C4H3KN2O4 (space group C2/c), (001) surface, ending in O over K, from the bulk band edges by hybrid DFT (HSE06) -> ionization potential 6.3 eV
BaCa$_6$O$_{17}$P$_4$ (01$\bar{1}$2) (space group No. 166), top layer BaO, then 2 O, from the bulk band edges by hybrid DFT (HSE06) -> ionization potential 5.5 eV
Sr$_2$LiNH$_2$ (101) (space group No. 62), top layer SrH, then H, from the bulk band edges by hybrid DFT (HSE06) -> ionization potential 3.1 eV
AgOCN (silver isocyanate) (space group No. 11), (10$\bar{1}$) surface plane, top layer O, then C, from the bulk band edges by hybrid DFT (HSE06) -> ionization potential 6.6 eV
MoCr$_2$Sr$_3$O$_9$ (01$\bar{1}$1) (space group No. 164), top layer Cr$_2$MoO$_6$, then Sr$_3$O$_3$, from the bulk band edges by hybrid DFT (HSE06) -> ionization potential 6.2 eV
Cu$_3$TeS$_3$Cl (11$\bar{2}$0) (space group No. 160), top layer half a plane of S, then Cu, from the bulk band edges by hybrid DFT (HSE06) -> ionization potential 6.0 eV
ferroelectric tin hypothiodiphosphate (010), top layer half a plane of S, then half a plane of S and SnP, from the bulk band edges by DFT (r2SCAN) -> ionization potential 6.1 eV
CuGa$_2$O$_{10}$Se$_3$ (001) (space group No. 53), top layer O, then Se, from the bulk band edges by hybrid DFT (HSE06) -> ionization potential 7.2 eV
Sr2BN2F (space group Pnma), (100) surface, ending in Sr over F, from the bulk band edges by hybrid DFT (HSE06) -> ionization potential 3.5 eV
BiBaBS$_4$ (100) (space group No. 12), top layer S, then Bi, from the bulk band edges by hybrid DFT (HSE06) -> ionization potential 5.9 eV
α-PbAlO$_4$B (001), top layer O, then Pb, B, 2 O, O and 2 Al, from the bulk band edges by hybrid DFT (HSE06) -> ionization potential 7.7 eV
ramsdellite titania (101) (space group No. 62), top layer O, then TiO, from the bulk band edges by hybrid DFT (HSE06) -> ionization potential 8.7 eV [observed: TiO2 (I41/amd): ionisation energy = 8.07 eV ((101) face, photoelectron spectroscopy)]
AlIrTiMg (100) (space group No. 216), top layer half a plane of TiAl, then MgIr, from the bulk band edges by hybrid DFT (HSE06) -> ionization potential 3.9 eV
ThTe$_2$I$_2$ (110) (space group No. 12), top layer I, then Te, from the bulk band edges by hybrid DFT (HSE06) -> ionization potential 6.3 eV
MgBaH$_4$ (100) (space group No. 63), top layer MgBaH4, then MgBaH4, from the bulk band edges by DFT (r2SCAN) -> ionization potential 3.6 eV
CuC2NH2Br (space group P-1), (01-1) surface, ending in H over Br, from the bulk band edges by r²SCAN+rVV10 -> ionization potential 4.7 eV